Calculated properties

GdH2Cl in No. 166 / r²SCAN+rVV10 / net magnetic moment μ: 0.0 μB/atom
Mn3FeAl4 in No. 123 / DFT-r2SCAN / V/N: 14 Å³/atom
Sc2ZrN3(103) surface in No. 71 / DFT-r2SCAN (remark: on (103), O next to Zr, H to N) / r2SCAN dissociative adsorption energy of H2O (adjacent fragments): -1.17 eV
MnP2 in No. 58 / DFT-r2SCAN / maximum magnetic moment on an individual atom: 1.68 Bohr magnetons / Js: 0.00 T / unsigned degree of spin polarisation at EF: 0.00 % / E(lowest non-FM order) − E(FM): -48 meV per magnetic atom
Zr8SnGe7O32 in No. 82 / DFT-HSE06 / V/N: 11 Å³/atom
SbAsSe3 in No. 14 / DFT-r2SCAN / E_form: -0.2 eV/atom
YHfAs2(10-14) surface in No. 166 / the study of adsorption in HSE06+D4 (starting from r²SCAN's structures) / hydrogen adsorption energy E_ads at the HSE06-D4 level: 0.00 eV / sulfur adsorption energy E_ads at the HSE06-D4 level: -0.78 eV / E_ads(H) − E_ads(S) (HSE06+D4): 0.78 eV
Li2BaAu3(20-21) surface in No. 191 / r²SCAN+rVV10 / specific surface energy: 0.7 J m⁻²
Y7Cu2Te2 in Imm2 / DFT-r2SCAN (remark: the magnetic order is undecided) / maximum magnetic moment on an individual atom: 0.16 Bohr magnetons / Js: 0.00 T / unsigned degree of spin polarisation at EF: 0.00 % / E(lowest non-FM order) − E(FM): -1 meV per magnetic atom
Cs3Pt2Hg7 in No. 139 / r²SCAN+rVV10 / net magnetic moment μ: 0.0 μB/atom
PrAgAs2 in No. 62 / r²SCAN+rVV10 / shear modulus: 48 GPa / elastic modulus: 120 GPa
AgAl3P2Te2 in P-4m2 / r²SCAN+rVV10 / net magnetic moment μ: 0.0 μB/atom
TlSbTe2 in No. 166 / DFT-r2SCAN / V/N: 34 Å³/atom; vs experimental value: volume = 32.93 Å³/atom (diffraction)
alpha-NaAlO2 / r²SCAN+rVV10 / calculated band-gap energy: 5.9 eV
FeCr8Mo7F48 in No. 148 / DFT-r2SCAN (remark: the magnetic order is undecided) / net magnetic moment μ: 0.0 μB/atom
HfZr5N3 in No. 65, compare: elements / BEEF-vdW / BEEF-vdW formation energy: -1.181 eV/atom / σ(ΔEf) over the BEEF-vdW ensemble: 0.145 eV/atom
Co16PtSi15 in No. 225 / DFT-r2SCAN / net magnetic moment μ: 0.4 μB/atom
CuCrAs2S6(001) surface in No. 5 / r²SCAN+rVV10 / specific surface energy: 0.2 J m⁻²
cation-ordered wurtzite Zn3WN4, neutral V_Zn / DFT-r2SCAN (remark: unsure) / vacancy-induced change in total magnetic moment: 0.00 Bohr magnetons
Cd2Si2As3P in No. 5 / DFT-HSE06 / calculated minimum vertical gap between the valence and conduction bands: 1.74 eV / calculated E_gap with SO coupling: 1.71 eV
TiAl2Si in No. 139 / DFT-r2SCAN / shear modulus: 93 GPa / elastic modulus: 224 GPa
W2N3(111) surface in No. 8 / r²SCAN+rVV10 / specific surface energy: 2.6 J m⁻²
ScP3O9 in No. 9 / DFT-r2SCAN / ε∞ (r2SCAN): 2.62
Ta2Mn3Ir(10-10) surface in No. 194 / DFT-r2SCAN / specific surface energy: 2.4 J m⁻²